Calculated properties

B11 AgTi by GGA-PBEsol -> K$_0$ 123 GPa
wurtzite SZn (P6$_3$mc), under biaxial strain of +3% in the (0001) plane by GLLB-SC -> electron effective mass 0.20 m0; vs observed: unstrained SZn (P63mc): electron mass = 0.28 m_e (experimental value quoted from Madelung's 1992 compilation)
zinc-blende ZnSe (F-43m), +2% uniaxial strain along [001], other dimensions held by rSCAN -> calculated band gap E$_g$ 1.76 eV; vs observed: unstrained ZnSe (zincblende, F-43m): band gap = 2.67 eV
α-Sn by PET-OMAD-S (machine-learned potential) -> VRH shear modulus G 18.46 GPa, aggregate Young's modulus Y (VRH) 48.27 GPa, stiffness matrix element C11 57.79 GPa, stiffness matrix element C12 33.83 GPa, stiffness matrix element C44 24.67 GPa, VRH Poisson's ratio 0.308; vs observed: C11 = 69 GPa (cubic, single crystal), C12 = 29.3 GPa (gray tin, 300 K), C44 = 36.2 GPa (gray tin); Sn (I41/amd): Young's modulus = 45 GPa (approximate); Sn (beta (white tin), I41/amd): Poisson's ratio = 0.33; Sn (tetragonal, I41/amd): shear modulus = 18 GPa (298 K)
rhombohedral ZrTaGe2 (R-3m, #166) by GGA-PBEsol -> θ$_D$ from elastic constants 320.0 K
beta-N$_3$Na, relaxed from R-3m by PET-OMat-S (machine-learned potential) -> VRH shear modulus G 7.99 GPa, aggregate Young's modulus Y (VRH) 21.61 GPa, stiffness matrix element C11 33.67 GPa, stiffness matrix element C12 8.15 GPa, stiffness matrix element C13 19.22 GPa, stiffness matrix element C33 90.73 GPa
rutile-type O$_2$Si, -2% [110] uniaxial strain by GGA-PBEsol -> unit cell dimension a 4.152 Å, unit cell dimension c 2.695 Å, calculated density 4.296 g/cm³, average nearest-neighbor distance 1.768 Å, shortest Si–neighbor distance in the first coordination shell 1.761 Å, maximum distance from Si to its first-shell neighbors 1.808 Å; vs observed: unstrained O2Si (stishovite, P42/mnm): a = 4.179, c = 2.665 Å (298 K, X-ray diffraction), density = 4.287 g/cm³
calcium fluoride (CaF$_2$) (Fm-3m), under biaxial strain of -1% in the (001) plane by PET-OMat-S (machine-learned potential) -> mean atomic volume 13.8 Å3/atom; vs observed: unstrained CaF2 (Fm-3m): volume = 13.50 Å³/atom (100 K, diffraction)